{"formula": "(001)-oriented Ta2NbC3 surface", "sg": "No. 71", "case": "14.1 Å film", "xc": "PBEsol", "avg. NN distance rNN [angstrom]": 2.175, "extent of the slab's atomic coordinates along the surface normal [angstrom]": 12.62, "smallest interatomic separation [angstrom]": 2.080}
{"formula": "GeP", "sg": "No. 12", "case": "atomically thin sheet, 2 layers", "xc": "LDA", "EA [eV]": 4.49}
{"formula": "CdCl2", "sg": "No. 166", "xc": "r2SCAN+D3(BJ)", "computed band gap [eV]": 4.16, "lab value": "band gap = 6.4 eV (single crystal, near-normal-incidence reflectance)"}
{"formula": "Na2H6SnO6", "sg": "No. 148", "case": "atomically thin sheet, 1 layer", "xc": "PBE0@PBE", "computed lowest direct bandgap [eV]": 6.406}
{"formula": "ordered NaCl0.5Br0.5", "sg": "No. 166", "case": "neutral point defect V_Cl, 28-atom cell, from the pure elements", "xc": "PET-OMat-S (machine-learned potential)", "ΔEf [eV]": 4.49}
{"formula": "(001)-oriented NaCl-type CaTe surface", "case": "15.7 Å film", "xc": "PBEsol+D3(BJ)", "computed band gap [eV]": 1.51, "lab value": "bulk CaTe (Fm-3m): optical gap = 4.1 eV"}
{"formula": "ZnIn2S4", "sg": "P63mc", "case": "sheet, 1 layer", "xc": "r2SCAN+D3(BJ)", "remark": "doubtful", "work function Φ [eV]": 6.65}
{"formula": "(10-10)-oriented Co2NiSi6 surface", "sg": "No. 164", "case": "6.5 Å film", "xc": "PBEsol", "surface energy [J m⁻²]": 2.12}
{"formula": "CoPd", "case": "(11-20) slab, about 8 Å thick, with Fe for the outermost Pd", "xc": "PBEsol", "D(E) averaged from about 0.2 eV below to about 0.2 eV above EF [states/eV per atom]": 1.091, "spin polarization near the Fermi level [%]": -73.61, "largest atomic spin magnetic moment [μB]": 3.009}
{"formula": "Al4MgZnO8", "sg": "No. 216", "xc": "rigid-ion Morse (force field)", "K0 [GPa]": 219}
{"formula": "(110)-oriented cubic KBH4 surface", "sg": "No. 216", "case": "11.9 Å film", "xc": "PBE", "computed lowest direct bandgap [eV]": 5.248}
{"formula": "(010)-oriented Pt3NiSi4 surface", "sg": "No. 11", "case": "7.1 Å film", "xc": "r2SCAN", "surface energy [J m⁻²]": 1.64}
{"formula": "InGaSb2", "sg": "R3m", "case": "Te substituting for Sb (next to 4 In), 6.25% Te", "xc": "PBE", "D(E) averaged from about 0.4 eV below to about 0.4 eV above EF [states/eV per atom]": 0.111}
{"formula": "Nb4VC2N3", "sg": "No. 187", "case": "point defect Mn_V, 1 in 4", "xc": "TPSS", "remark": "doubtful: it includes the strain energy of another functional's geometry", "substitutional energy [eV]": 0.58}
{"formula": "WMo2ReS8", "sg": "No. 25", "case": "point defect P_S (next to 1 Mo and 2 W), 12.5% P", "xc": "r2SCAN+D3(BJ)", "D(E) averaged from about 0.4 eV below to about 0.4 eV above EF [states/eV per atom]": 0.367}
{"formula": "CdMg2O3", "sg": "I-4m2", "xc": "HSE06", "computed maximum bandgap in the neighbourhood of the Fermi energy [eV]": 2.935, "computed energy separation between the highest filled and lowest empty states [eV]": 2.935}
{"formula": "Pb2LaNbS5O", "sg": "No. 25", "xc": "PBE", "harmonic mean of the directional hole effective masses [m₀]": 0.507}
{"formula": "(11-20)-oriented Ca2N surface", "sg": "No. 166", "case": "8.9 Å film", "xc": "r2SCAN+rVV10", "remark": "doubtful: it includes the strain energy of another functional's geometry", "surface energy [J m⁻²]": 1.05}
{"formula": "MgZn4S5", "sg": "R3m", "case": "(11-20) surface, 5.8 Å film", "xc": "LDA+U", "EA [eV]": 3.70}
{"formula": "TlInV2O6", "sg": "No. 146", "xc": "PBEsol", "highest Γ-point phonon frequency of the simulation cell [cm-1]": 934.9, "energy of mixing ΔE_mix (reference states: InVO3 and TlVO3, both in space group R-3) [meV per atom]": -13.29}
{"formula": "(001)-oriented rutile-type SiO2 surface", "case": "4.0 Å film", "xc": "HSE06", "IP [eV]": 8.08, "lab value": "SiO2 (amorphous): ionisation energy = 9.4 eV"}
{"formula": "Pt2GeSi", "case": "(010) film, about 12 Å thick (on the ordered crystal's own axes), with Pd for the outermost Ge", "xc": "PBE", "D(E) averaged from about 0.2 eV below to about 0.2 eV above EF [states/eV per atom]": 0.329}
{"formula": "ordered ZrBr2.5Cl1.5", "sg": "No. 1", "xc": "LDA", "effective mass of electrons [m₀]": 2.70}
{"formula": "CoFe", "case": "(001) slab, about 8 Å thick ({110} on the underlying cubic axes)", "xc": "PBE", "D(E) averaged from about 0.2 eV below to about 0.2 eV above EF [states/eV per atom]": 0.809, "spin polarization near the Fermi level [%]": -60.48, "largest atomic spin magnetic moment [μB]": 2.822}